Computed values

Calculations on Os2B3 (Cmcm) with r²SCAN yield a calculated electronic band gap of 0.00 eV.
With HSE, we obtain for Li5BiO5 (lithium bismuth oxide) (C2/m, no. 12) a calculated electronic band gap of 3.22 eV.
With HSE, we obtain for BN (boron nitride) (P63/mmc, no. 194) a calculated electronic band gap of 5.62 eV. In experiments on it, the band gap is 5.97 eV (h-BN, approximate).
With rev-vdW-DF2, we obtain for AcSbTe (P4/nmm, no. 129) a calculated electronic band gap of 0.00 eV.
Calculations on SrCaTi2O6 (strontium calcium titanium oxide) (Pmn21, no. 31) with HSE yield a calculated electronic band gap of 3.79 eV.
With HSE, we obtain for Bi3O2S2Cl (P4/nmm) a calculated electronic band gap of 1.28 eV.
With HSE, we obtain for CsRbHfF6 (cesium rubidium hafnium fluoride) (F-43m, no. 216) a calculated electronic band gap of 9.36 eV.
Calculations on PtZrSe4 (platinum zirconium selenide) (P-3m1, no. 164) with HSE yield a calculated electronic band gap of 0.49 eV.
Calculations on ZnBe(SeCN)4 (I-4, no. 82) with DD-RSH-CAM with spin-orbit coupling yield a calculated electronic band gap of 6.02 eV.
With HSE, we obtain for RbAg3Nb4O12 (Cm) a calculated electronic band gap of 3.52 eV.
Calculations on KSb2 (potassium antimonide) (Fd-3m, no. 227) with GGA-PBE yield a calculated electronic band gap of 0.00 eV.
Calculations on SnB2O3F2 (P31m, no. 157) with GGA-PBE yield a calculated electronic band gap of 4.50 eV. In experiments on SnB2O3F2 (P31m), the band gap is 5.1 eV (powder, UV-vis reflectance).
With r²SCAN, we obtain for Hf6TlBi (Fm-3m) a calculated electronic band gap of 0.00 eV.
Calculations on KInI2 (R-3m) with HSE yield a calculated electronic band gap of 3.20 eV.
With r2SCAN+rVV10, we obtain for K2NaScO3 (potassium sodium scandium oxide) (Cmme, no. 67) a calculated electronic band gap of 3.36 eV.
Calculations on LiIBr2 (P42/m, no. 84) with HSE yield a calculated electronic band gap of 2.57 eV.
Calculations on Hf3AsSe3 (P63/m) with GGA-PBEsol yield a calculated electronic band gap of 0.00 eV.
With r2SCAN+rVV10, we obtain for Mg5Zn3Ta4O18 (magnesium zinc tantalum oxide) (P3, no. 143) (nonmagnetic calculation) a calculated electronic band gap of 4.33 eV.
Calculations on half-Heusler sodium zinc antimonide (F-43m, no. 216) with HSE yield a calculated electronic band gap of 0.66 eV.
Calculations on LaIrP (P213) with GGA-PBEsol yield a calculated electronic band gap of 0.00 eV. In experiments on LaIrP (I41md), the band gap is 0 eV (a metal, no gap).
With G0W0 with spin-orbit coupling, we obtain for In2SiF6 (C2/m, no. 12) a calculated electronic band gap of 5.62 eV.
With HSE, we obtain for KB3N3F (P-6, no. 174) a calculated electronic band gap of 6.00 eV.
With HSE, we obtain for 2H-molybdenum diselenide a calculated electronic band gap of 1.39 eV. In the lab, MoSe2 (P63/mmc) shows a band gap of 1.1 eV (2H, indirect).
Calculations on Li2AuP (lithium gold phosphide) (Cmcm, no. 63) with r2SCAN+rVV10 yield a calculated electronic band gap of 0.00 eV.